Computed values

Task: estimate the DFT-r2SCAN result for tetragonal Fe$_{4}$Al$_{3}$Si (P4/mmm, tetragonal).
Answer: net spin moment 0.00 μB per atom

Task: estimate the DFT-HSE06 result for triclinic ZnNi$_{9}$O$_{10}$ (P$\bar{1}$, triclinic).
Answer: volume per atom 9.2 Å³/atom

Task: estimate the r²SCAN+rVV10 result for zinc-blende GaSb (F-43m).
Answer: crystal density 5.59 g/cm³, formation energy ΔE$_{cp}$ relative to the most competing phases -206 meV per atom and cohesive energy per atom 3.12 eV atom⁻¹
As measured, it has a density of 5.614 g/cm³ (zincblende) and a cohesive energy of 580 kJ/mol (zinc blende).

Q: What does DFT-HSE06 give for orthorhombic BaSi$_{2}$?
A: The calculated lowest direct bandgap is 1.40 eV and the calculated band gap in the presence of spin-orbit coupling is 1.28 eV.
In experiments on BaSi2 (Pnma), the band gap is 1.24 eV (diffuse reflectance). In experiments on BaSi2 (Pnma), the smallest direct gap is 1.39 eV (film, 500 nm, 295 K, direct absorption edge from photocurrent spectrum).

Task: estimate the DFT-r2SCAN result for cubic SrYRh$_{4}$ (F$\bar{4}$3m, cubic).
Answer: net spin moment 0.00 μB per atom

Q: What does r²SCAN+rVV10 give for La3PN5 (P3m1)?
A: The calculated VBM–CBM gap is 1.27 eV.

Task: estimate the DFT-r2SCAN result for a (001)-oriented surface of orthorhombic Nb$_{4}$V$_{2}$Si$_{5}$ (Ibam, orthorhombic).
Answer: γ$_{surf}$ 2.26 J m-2

Q: What does DFT-r2SCAN give for Cs2LiSbCl6 (Fm-3m)?
A: The volume per atom is 29.1 Å³/atom.

Task: estimate the DFT-r2SCAN result for the (21-30) surface of Mg2Ga (P-62c).
Answer: γ$_{surf}$ 0.83 J m-2

Task: estimate the vdW-DF-cx result for trigonal NdRuCl (P$\bar{3}$m1, trigonal) (remark: 4f moments left out).
Answer: net spin moment 0.00 μB per atom

Task: estimate the r²SCAN+rVV10 result for a (111)-oriented surface of orthorhombic Ba$_{2}$ZnSe$_{3}$ (Pnma, orthorhombic).
Answer: γ$_{surf}$ 0.64 J m-2

Task: estimate the DFT-r2SCAN result for orthorhombic Nd$_{2}$Co$_{3}$Al$_{9}$ (Cmcm, orthorhombic) (remark: 4f levels left out).
Answer: calculated VBM–CBM gap 0.00 eV

Q: What does DFT-r2SCAN give for a (113)-oriented surface of orthorhombic Sc$_{3}$Ni$_{3}$Al (Cmcm, orthorhombic) (no spin)?
A: The WF is 4.02 eV.

Q: What does DFT-HSE06 give for monoclinic K$_{3}$AlH$_{6}$ (P2$_{1}$/c, monoclinic)?
A: The calculated lowest direct bandgap is 4.09 eV.

Q: What does G₀W₀@r²SCAN give for Rb3Li2I5 (Imm2)?
A: The calculated difference between the direct and fundamental G0W0 band gaps without excitonic effects is 0.00 eV.

Q: What does DFT-r2SCAN give for monoclinic Ga$_{2}$Si$_{2}$O$_{7}$ (P2$_{1}$/c, monoclinic)?
A: The bulk modulus is 130 GPa.

Q: What does AFQMC on the volume (with the RPA's size correction) give for hexagonal MgInCl$_{3}$ (P6$_{3}$/mmc, hexagonal)?
A: The B$_{0}$ (AFQMC) is 21.9 GPa, the AFQMC equilibrium volume is 24.82 Å³/atom and the relative AFQMC correction to the equilibrium volume is -0.2 %.

Task: estimate the DFT-r2SCAN result for a (111)-oriented surface of orthorhombic ScHfSi$_{2}$ (Amm2, orthorhombic).
Answer: γ$_{surf}$ 1.49 J m-2

Task: estimate the DFT-r2SCAN result for Mn5Co6Si (Immm).
Answer: maximum magnetic moment on an individual atom 3.08 Bohr magnetons, net magnetization 1.81 T, absolute spin polarisation at the Fermi level 100 % and lowest energy among non-FM spin configurations, referenced to FM 60 meV per magnetic atom

Task: estimate the derived from r²SCAN and from AFQMC on cohesion (with the RPA's size correction) result for orthorhombic Ca$_{3}$MgO$_{4}$ (Cmmm, orthorhombic).
Answer: AFQMC cohesive energy density 0.421 eV/Å³

Q: What does DFT-r2SCAN give for a (107)-oriented surface of tetragonal Hf$_{2}$Zn (I4/mmm, tetragonal)?
A: The WF is 3.94 eV.

Task: estimate the r²SCAN+rVV10 result for a (0001)-oriented surface of rhombohedral TlLaSe$_{2}$ (R$\bar{3}$m, rhombohedral).
Answer: γ$_{surf}$ 0.31 J m-2

Q: What does DFT-HSE06 give for Ca3LaCr2Ti2O12 (P1)?
A: The crystal density is 4.87 g/cm³ and the formation energy ΔE$_{cp}$ relative to the most competing phases is 23 meV per atom.

Q: What does DFT-r2SCAN give for orthorhombic AgMgPO$_{4}$ (Cmcm, orthorhombic)?
A: The volume per atom is 11.2 Å³/atom.

Task: estimate the spin-polarised G₀W₀@r²SCAN result for YCrTeO6 (P-31c) (start: r²SCAN).
Answer: energy of the lowest unoccupied d state above the CBM (G0W0 from r2SCAN) 0.32 eV

Task: estimate the DFT-r2SCAN result for monoclinic Ca$_{2}$LaPt$_{2}$ (P2$_{1}$/m, monoclinic).
Answer: shear modulus G 21 GPa and Young's modulus of elasticity 55 GPa

Task: estimate the PBEsol+DMFT at 600 K with a fixed double counting, paramagnetic result for tetragonal MnGaSi (P4/nmm, tetragonal) (double counting: fixed, bands: pbesol, kelvin: 600).
Answer: E$_{g}$ (DMFT, paramagnetic) 0.0 eV, largest screened local moment along one axis from paramagnetic DMFT 1.80 Bohr magnetons and largest single-axis instantaneous local moment from dynamical mean-field theory 2.51 Bohr magnetons

Task: estimate the DFT-HSE06 result for trigonal ZrGe$_{2}$O$_{6}$ (P$\bar{3}$1m, trigonal).
Answer: calculated lowest direct bandgap 5.50 eV

Task: estimate the DFT-r2SCAN result for CaAl2O4 (P21/m).
Answer: formation enthalpy -3.33 eV atom⁻¹
Experimentally, CaAl2O4 (orthorhombic) has a formation enthalpy of -2326 kJ/mol.

Q: What does diffusion Monte Carlo on cohesion (with LDA's fixed nodes, against r²SCAN) give for trigonal K$_{3}$Na(SO$_{4}$)$_{2}$ (P$\bar{3}$m1, trigonal)?
A: The DMC correction to the cohesive energy is -0.06 eV atom⁻¹.

Q: What does DFT-r2SCAN give for rock-salt RbBr (Fm-3m)?
A: The crystal density is 3.31 g/cm³ and the cohesive energy per atom is 3.03 eV atom⁻¹.
Experiment gives it a density of 3.35 g/cm³ (face-centred cubic) and a cohesive energy of 139.3 kcal/mol.

Task: estimate the DFT-r2SCAN result for cubic ThO$_{2}$ (Fm$\bar{3}$m, cubic).
Answer: bulk modulus 200 GPa
Experimentally, it has a bulk modulus of 193 GPa (298 K).